Computed values

| Compound | Symmetry | experiment | Method | Remark | Formation energy [eV/atom] |
|---|---|---|---|---|---|
| AlRu2Y3 | P4/mmm | - | DFT (r2SCAN) | - | -0.41 |
| RhIrMnHf | F-43m | - | DFT-PBEsol | - | -0.58 |
| PbNi6Ti | P4/mmm | - | rMS-RPBEl | - | -0.17 |
| BaTiPb2O6 | F-43m | - | SevenNet-0 (machine-learned potential) | - | -2.00 |
| KP3O8 | C2/m | - | DFT (r2SCAN) | - | -2.30 |
| RhAg2Cu2Al5 | Cm | - | r2SCAN+rVV10 | - | -0.28 |
| In3Cu3Pd4Ni2 | P3m1 | - | DFT (LDA) | doubtful: it includes the strain energy of another functional's geometry | -0.20 |
| Au2Rh2Ca4CN | I4/mmm | - | DFT (r2SCAN) | - | -0.68 |
| Au3Li2La | P4/mmm | - | SevenNet-l3i5 (machine-learned potential) | - | -0.63 |
| AuYSrS3 | C2/m | - | DFT-PBEsol | - | -1.58 |
| AgSnLaN | Cmcm | - | SevenNet-l3i5 (machine-learned potential) | - | -0.29 |
| Al4Ni5Ge | P4/mmm | - | DFT (LDA) | - | -0.60 |
| Pb2Sr3Ba3SiGe3 | C2 | - | SevenNet-0 (machine-learned potential) | - | -0.56 |
| Ru6Ir | R-3m | - | DFT (r2SCAN) | - | 0.08 |
| Ni14MoV | Imm2 | - | r2SCAN+rVV10 | doubtful: it includes the strain energy of another functional's geometry | 0.01 |
| AuAg3Se2 | R32 | AuAg3Se2 (I4132): formation enthalpy = -77.17 kJ/mol (powder, 298.15 K, EMF of solid-state galvanic cells) | DFT (r2SCAN) | - | -0.11 |